Simulation summary

| crystal | symmetry | system | expt. | method | remark | result |
|---|---|---|---|---|---|---|
| hexagonal RhMnGe | P-62m | - | a = 6.55, c = 3.56 Å (C22 type) | PBEsol | - | lattice constant a 6.473 Å; lattice constant c 3.538 Å; density 8.942 g/cm³; mean distance to the nearest neighbour 2.502 Å |
| orthorhombic SnGeO4 | Cmmm | -0.5% biaxial strain parallel to (001) | - | PBEsol | - | volume 10.7 Å³/atom |
| rhombohedral Al5P3As2 | R3m | - | - | PBE | - | electron effective mass 0.33 m_e |
| rhombohedral InScN2 | R-3m | -2% biaxial strain parallel to (0001) | - | PBE | - | volume 11.9 Å³/atom |
| trigonal GaInN2 | P3m1 | -0.75% biaxial strain parallel to (0001) | In0.5Ga0.5N (alloy, wurtzite, P63mc): band gap = 1.75 eV (film, 295 K, optical absorption) | GW (G₀W₀@PBE) | - | calculated smallest direct gap 1.103 eV |
| rhombohedral Sr4Cs | R-3m | - | - | r2SCAN | - | density 2.545 g/cm³; mean distance to the nearest neighbour 4.332 Å; lattice constant a 4.410 Å; lattice constant c 56.18 Å; mean distance from the Cs site to its 12 nearest neighbours 4.635 Å |
| BiSbTe3 | - | 2D slab, ε_biax = +3% in plane | - | PBEsol | - | mean distance to the nearest neighbour 3.048 Å; height between the outermost atoms 7.227 Å; shortest distance from Bi to its first shell of neighbours 3.073 Å; longest distance from Bi to its first shell of neighbours 3.229 Å |
| monoclinic NiFeRu2 | C2/m | +1.2% biaxial strain parallel to (001) | - | MACE-MPA-0 (machine-learned potential) | - | energy relative to the unstrained cell 3.670 meV/atom; mean in-plane stress, positive in tension 3.775 GPa |
| GeBi2SeTe3 | - | 2D slab | - | PBE0@PBE | - | calculated smallest direct gap 1.378 eV |
| orthorhombic MoWSe4 | Pmmn | - | - | PBE+D3(BJ) | - | lattice constant a 3.279 Å; lattice constant b 12.76 Å; lattice constant c 5.680 Å; density 8.326 g/cm³; mean distance to the nearest neighbour 2.529 Å; shortest distance from W to its first shell of neighbours 2.528 Å |
| LaTiPb | P63/mmc | - | - | PBEsol | - | volume 24.4 Å³/atom |
| cubic tungsten trioxide | - | -3% (110) biaxial strain, out-of-plane dimension fixed | - | PBE | doubtful | lowest optical phonon at the zone centre (negative if imaginary) -258.2 cm⁻¹ |
| tetragonal SiMoN2 | P4/mmm | - | - | PBEsol | - | bulk modulus 264 GPa |
| TiSn3S8 | R-3m | - | - | r2SCAN | - | calculated band gap 0.78 eV |
| cadmium telluride | - | - | band gap = 1.45 eV (298 K) | GLLB-SC | - | calculated smallest direct gap 1.226 eV |
| tetragonal SrBaO4 | I422 | - | - | r2SCAN | - | formation energy -1.88 eV/atom |